First-principles data

compound & symmetry & case & functional & remark & volume [Å³ per atom] & measured \\
\hline
LaPbO2Cl & P2_1/m, No. 11 & - & DFT (PBEsol) & - & 22.1 & - \\
CuSn2GaO4 & C2/m, No. 12 & - & hybrid DFT (HSE06) & - & 14.4 & - \\
ordered K1.5Na0.5Te & P-4m2, No. 115 & - & DFT (PBEsol) & - & 41.3 & - \\
AgZn2InS4 & I-42m, No. 121 & - & TM & - & 21.7 & - \\
HfSn4S3Se7 & P3m1, No. 156 & - & rVV10 & - & 25.8 & - \\
TiNb2Al9 & Fmmm, No. 69 & - & DFT (r2SCAN) & - & 15.7 & - \\
KNa2PO3S & Cm, No. 8 & - & MACE-MPA-0 (machine-learned potential) & - & 17.2 & - \\
In3AlSb3As & Cm, No. 8 & -1% uniaxial deformation along [100] & DFT-LDA & - & 30.5 & - \\
LaPtZn2 & R3m & - & DFT (r2SCAN) & - & 21.2 & - \\
MgPtNiAl & F-43m, No. 216 & - & DFT (r2SCAN) & - & 13.7 & - \\
HfAuAl & F-43m, No. 216 & - & PET-OMat-S (machine-learned potential) & - & 20.7 & - \\
YAlO3 & P3m1 & -3% biaxial strain in the (0001) plane & GAM & - & 12.8 & unstrained YAlO3 (P63/mmc): volume 12.34 Å³/atom (diffraction) \\
ReNb2S2Se4 & P3m1, No. 156 & - & rVV10 & - & 21.3 & - \\
Ir3PtGa4 & P4/mmm, No. 123 & - & PET-OMat-S (machine-learned potential) & - & 14.6 & - \\
wurtz-kesterite Ag2ZnSiS4 & - & - & r2SCAN+D3(BJ) & - & 20.5 & - \\
Ti & Fddd & - & DFT (r2SCAN) & - & 17.2 & Ti (P63/mmc): volume 17.66 Å³/atom (diffraction) \\
TiPdNiSn & F-43m, No. 216 & - & DFT (r2SCAN) & - & 15.3 & - \\
Ga2AlSb2As & Imm2, No. 44 & - & DFT (PBEsol) & - & 26.6 & - \\
LaMnBiO6 & P312, No. 149 & - & r2SCAN+rVV10 & not the ground state & 13.7 & - \\
RbMg4Sb3 & P4/mmm, No. 123 & at a pressure of 8 GPa & WC & - & 25.3 & - \\
Li2KI3 & P-4m2, No. 115 & at a pressure of 4 GPa & BEEF-vdW & - & 30.1 & - \\
NaCuSe & P-6m2, No. 187 & - & DFT (PBEsol) & - & 20.1 & NaCuSe (P4/nmm): volume 19.11 Å³/atom (diffraction) \\
CuS & P6_3mc, No. 186 & ε_biax = -1.2% in the (0001) plane & hybrid DFT (HSE06) & - & 17.3 & unstrained CuS (P63/mmc): volume 16.82 Å³/atom (55 K, diffraction) \\
Ir5CuAl4 & P4/mmm, No. 123 & - & PET-OMat-S (machine-learned potential) & - & 13.6 & - \\